Simulation summary

Q: What does r2SCAN+U give for RbFeF3 (Cmmm)?
A: The E_form is -2.78 eV/atom.

Task: estimate the r²SCAN result for Cr2O (C222, no. 21).
Answer: calculated direct band gap 0.70 eV

Task: estimate the r²SCAN result for CuNi3O4 (P4/nmm).
Answer: mean atomic volume 9.2 A^3/atom

Q: What does r²SCAN give for MnSiN2 (Pna21, no. 33)?
A: The largest atomic magnetic moment is 3.86 μB, the J_s is 0.00 T and the FM stabilisation energy against the most favourable competing order is -264 meV per magnetic atom.

Task: estimate the GGA-PBE result for Ba2AlF7 (P42/m, no. 84).
Answer: net magnetic moment μ 0.00 μ_B/atom

Task: estimate the r²SCAN result for MnPdTe (F-43m, no. 216).
Answer: misfit strain for the best symmetry-preserving match to Fe(001) 9.3 %, minimum coincidence cell area A_min on Fe(001) (misfit ≤ 2%) 41 Å² and misfit strain for the best simple lattice match to Fe(001) 9.3 %

Task: estimate the r²SCAN result for Mn2Ni3Ge (I4/mmm, no. 139).
Answer: mean atomic volume 12.2 A^3/atom

Task: estimate the HSE result for zabuyelite (Li2CO3) (C2/c).
Answer: calculated bandgap 7.20 eV
In experiments on it, the optical gap is 7.5 eV (roughly, between 7.1 and 7.6 eV by the onset's assumed shape, at 295 K, by reflection electron energy loss spectroscopy).

Task: estimate the r²SCAN result for Ni2MnAl (Fm-3m, no. 225).
Answer: E_form -0.50 eV/atom
In experiments on Ni2MnAl (alloy, Pm-3m), the formation enthalpy is -128 kJ/mol (high-temperature direct reaction calorimetry).

Q: What does HSE give for BaSrAlF7 (P4/nmm)?
A: The calculated bandgap is 8.52 eV.

Task: estimate the GGA-PBE result for Mn2Co13Be3Si2 (I4/mmm).
Answer: mean atomic volume 10.5 A^3/atom

Task: estimate the r2SCAN+U+rVV10 result for CsMnCl3 (Pm-3m, no. 221).
Answer: mass per unit volume 3.70 g/cm^3 and decomposition energy ΔE_d (compound minus competing phases) -18 meV/atom
In the lab, CsMnCl3 (CsMnCl3 I (rhombohedral, 9-layer), R-3m) shows a density of 3.49 g/cm³ (X-ray density).